SeSiTa2Te [P3m1], -1% uniaxial strain along [1-100]; rev-vdW-DF2; near-Fermi-level density of states (DOS, window half-width ≈ 0.2 eV) 0.266 states/eV per atom; strain energy per atom 0.888 meV/atom; uniaxial stress σ (positive in tension) -1.315 GPa
Cu2HgSc3 [P4/mmm]; PET-OMAD-S (machine-learned potential); second-order elastic constant C44 53.10 GPa; Poisson's ratio (Hill) 0.304; polycrystalline longitudinal elastic wave velocity vl 4.406 km/s; aggregate shear-wave velocity VS 2.338 km/s; Debye temperature from elastic constants 297.0 K
Ca2Pd2Zn [Immm]; HSE12; near-Fermi-level density of states (DOS, window half-width ≈ 0.2 eV) 0.300 states/eV per atom
Co6FeMn [Cmmm]; DFT-PBEsol (remark: doubtful); a-axis lattice constant 4.909 Å; b-axis lattice constant 13.78 Å; c-axis length 2.447 Å; crystallographic density Dx 9.317 g/cm^3; mean NN distance 2.440 Å
AgCu2InPd2 [P-6m2]; DFT-PBEsol; volume per atom 14.9 Å3/atom
NiPt [Amm2], +0.5% uniaxial strain along [001]; MS2; magnetic moment per atom 0.66 μ_B/atom [expt.: unstrained NiPt (disordered, Fm-3m): saturation moment per atom = 0.25 μB (disordered, vibrating sample magnetometer)]
Ga6SeTe8 [P3m1]; rev-vdW-DF2; near-Fermi-level density of states (DOS, window half-width ≈ 0.4 eV) 0.456 states/eV per atom
Ga3Al2P4Sb [Imm2]; evGW0@PBEsol; calculated Eg^dir 1.501 eV
AlAg3 [Pm-3m]; TM; near-Fermi-level density of states (DOS, window half-width ≈ 0.2 eV) 0.295 states/eV per atom; mean Fermi speed 11.85 10⁵ m/s
CsSbN2 [Fd-3m]; DFT-r2SCAN (remark: doubtful: two programs disagree under PBEsol); volume per atom 22.0 Å3/atom
Pt2Si3 [P63/mmc]; DFT-r2SCAN; formation energy from the elements -0.54 eV atom⁻¹
C10H2CuF12O4 [P-1], at 3 GPa; rVV10; lowest zone-center optical phonon frequency (negative if imaginary) 45.84 cm-1
Rb3AlF6 [I4/mmm]; DFT-HSE06; calculated Eg^dir 7.568 eV
Al2Ga2N7Y3 [R3m]; DFT-r2SCAN; electron effective mass m* 0.36 m₀
BaLaMnO6Ru [I-4]; DFT-r2SCAN; magnetic moment per atom 0.61 μ_B/atom
ZrMo3S8 [Imm2], -1% biaxial strain in the (010) plane; r2SCAN+D3(BJ); a-axis lattice constant 3.220 Å; b-axis lattice constant 24.52 Å; c-axis length 5.621 Å; crystallographic density Dx 4.755 g/cm^3; mean NN distance 2.418 Å; minimum first-shell distance around S 2.402 Å
As2Cd [I4122], -1.6% biaxial strain in the (100) plane; HSEsol; calculated band-gap energy 0.88 eV [expt.: unstrained As2Cd (I4122): band gap = 1.0 eV (298 K)]
P2Zn [R3m], -1% biaxial strain in the (11-20) plane; DFT (LDA); volume per atom 14.9 Å3/atom [expt.: unstrained P2Zn (P43212): volume = 19.82 Å³/atom (diffraction)]
CuMoP2Se6 [C2]; rev-vdW-DF2; formation energy from the elements -0.09 eV atom⁻¹
CrNi3S4 [P-43m]; DFT-r2SCAN; volume per atom 17.3 Å3/atom
Ir2P2Sr [I4/mmm], +3% uniaxial strain along [110], other dimensions held; PET-MAD-S 1.6 (machine-learned potential); strain energy per atom 11.95 meV/atom; uniaxial stress σ (positive in tension) 6.176 GPa
Br6In2RbY [R3], on the lattice of RbYIn2Cl6; vdW-DF-cx; direction-averaged hole mass mh (harmonic mean) 1.064 m₀
rhombohedral AgBiSe2 [R-3m], at 1.5 GPa; DFT-r2SCAN; median photon energy of the optical transitions 2.619 eV
As3GaIn5P3 [Cm]; MACE-MPA-0 (machine-learned potential); VRH shear modulus G 26.13 GPa; E_VRH 68.73 GPa; Poisson's ratio (Hill) 0.315; estimated Vickers hardness (empirical correlation) 3.946 GPa; polycrystalline longitudinal elastic wave velocity vl 4.442 km/s; aggregate shear-wave velocity VS 2.308 km/s
C18H12Br4 [P-1]; HSE06+D3(BJ); electron effective mass m* 0.70 m₀
BC2Sc2Ta2 [P1]; OFR2; near-Fermi-level density of states (DOS, window half-width ≈ 0.4 eV) 0.399 states/eV per atom
Co2Pt [P-3m1]; DFT-PBEsol; a-axis lattice constant 2.615 Å; c-axis length 6.224 Å; crystallographic density Dx 14.10 g/cm^3; mean NN distance 2.469 Å; minimum first-shell distance around Co 2.397 Å; longest Co bond length in the first coordination shell 2.652 Å
Au5Mo3 [Cmmm], at 6 GPa; DFT-r2SCAN; a-axis lattice constant 8.524 Å; b-axis lattice constant 7.905 Å; c-axis length 3.865 Å; crystallographic density Dx 16.23 g/cm^3; mean NN distance 2.695 Å; average nearest-neighbor distance at the 12-coordinate Mo site 2.845 Å
AgBrCuI [P3m1]; DFT-HSE06; volume per atom 29.6 Å3/atom
C8H5NiS5 [P21], at 1.5 GPa; DFT (LDA); calculated band-gap energy 0.00 eV
Br6K2LiSc [P4/mbm]; DFT (LDA); volume per atom 27.3 Å3/atom
Na2LiWO3H3 [R3]; DFT-PBEsol (remark: doubtful); direction-averaged hole mass mh (harmonic mean) 7.916 m₀